RbK4AuSb2 in R-3m
functional: SevenNet-0+D3(BJ) (machine-learned potential)
atomic volume: 36.1 Å^3/atom

GaAl2N2P in P3m1, -2.25% uniaxial strain along [11-20]
functional: DFT-LDA
atomic volume: 13.2 Å^3/atom

spinel TiS<sub>2</sub>
functional: PET-OMAD-S (machine-learned potential)
atomic volume: 18.5 Å^3/atom
expt.: TiS2 (C2/m): volume 39.12 Å³/atom (diffraction)

ZrAgAu<sub>4</sub> in F-43m
functional: hybrid DFT (HSE06)
atomic volume: 18.8 Å^3/atom

SrZnO<sub>2</sub> in P3<sub>1</sub>21
functional: rigid-ion Morse (force field)
atomic volume: 15.5 Å^3/atom
expt.: SrZnO2 (Pnma): volume 13.90 Å³/atom (diffraction)

Mg<sub>3</sub>Hf<sub>4</sub>Zr<sub>2</sub> in P-1, P = 1 GPa
functional: DFT (r2SCAN)
atomic volume: 22.6 Å^3/atom

HfAgZn2 in Fm-3m
functional: PET-OMat-S (machine-learned potential)
atomic volume: 16.8 Å^3/atom

ScAu<sub>4</sub>Sn in F-43m
functional: GAM
atomic volume: 21.2 Å^3/atom

LaBiGa2O6 in Imm2
functional: DFT (r2SCAN)
atomic volume: 11.8 Å^3/atom

Ba<sub>2</sub>SrPbTe<sub>3</sub>S in Pm
functional: PET-MAD-S 1.6 (machine-learned potential)
atomic volume: 37.4 Å^3/atom

Cs<sub>3</sub>RbN<sub>6</sub>Cl<sub>2</sub> in P4
functional: PET-OMat-S (machine-learned potential)
atomic volume: 26.8 Å^3/atom

Ba2SrNa in P4mm
functional: r2SCAN+SOC
atomic volume: 57.9 Å^3/atom

Al<sub>5</sub>As<sub>2</sub>Sb<sub>3</sub> in Imm2
functional: PET-OMAD-S (machine-learned potential)
atomic volume: 26.5 Å^3/atom

MgZn<sub>5</sub>Te<sub>6</sub> in P3m1, (10-10)-plane biaxial strain: +0.8%
functional: DFT (r2SCAN)
atomic volume: 29.7 Å^3/atom

Na2ScO6Cl in R-3
functional: SCAN+rVV10
atomic volume: 9.9 Å^3/atom

ScFBrI in R3m
functional: SevenNet-l3i5+D3(BJ) (machine-learned potential)
atomic volume: 22.9 Å^3/atom

SiH<sub>4</sub> in I-43m
functional: DFT-LDA
atomic volume: 10.7 Å^3/atom

PdAuZn in I4mm
functional: AM05
atomic volume: 14.8 Å^3/atom

Ag<sub>4</sub>IrCu in I422
functional: DFT (PBEsol)
atomic volume: 16.4 Å^3/atom

BeO<sub>2</sub> in Pa-3
functional: DFT (r2SCAN)
atomic volume: 6.5 Å^3/atom

In<sub>3</sub>AlP<sub>3</sub>As in Pmm2
functional: hybrid DFT (HSE06)
atomic volume: 24.9 Å^3/atom

La<sub>5</sub>SbP<sub>4</sub> in Immm
functional: MACE-MPA-0 (machine-learned potential)
atomic volume: 29.2 Å^3/atom

LaCo<sub>2</sub>Ga<sub>2</sub> in I4/mmm
functional: hybrid DFT (HSE06)
atomic volume: 17.2 Å^3/atom

Ni2PdIn in P4/mmm
functional: OFR2
atomic volume: 13.6 Å^3/atom

InGaZnO4 in R3m, -1% biaxial strain in the (0001) plane
functional: optPBE-vdW
atomic volume: 12.1 Å^3/atom

In5N2PAs2 in R3m, +1.6% biaxial strain in the (0001) plane
functional: DFT (PBEsol)
atomic volume: 22.5 Å^3/atom

Hf2Ta2CN3 in P4mm
functional: BLYP
atomic volume: 11.8 Å^3/atom

Ba<sub>4</sub>Si<sub>3</sub>GeO<sub>12</sub> in P1
functional: DFT (r2SCAN)
atomic volume: 16.3 Å^3/atom

Cd<sub>2</sub>SeTe in P3m1
functional: Stillinger-Weber (force field)
atomic volume: 30.7 Å^3/atom

SrAg<sub>2</sub>Au<sub>2</sub> in I4/mmm
functional: WC
atomic volume: 22.2 Å^3/atom

VNbMoP<sub>3</sub> in R3, (0001)-plane biaxial strain: -1.6%
functional: DFT (PBEsol)
atomic volume: 14.0 Å^3/atom

Ni<sub>8</sub>Ga in I4/mmm
functional: hybrid DFT (HSE06)
remark: doubtful
atomic volume: 11.4 Å^3/atom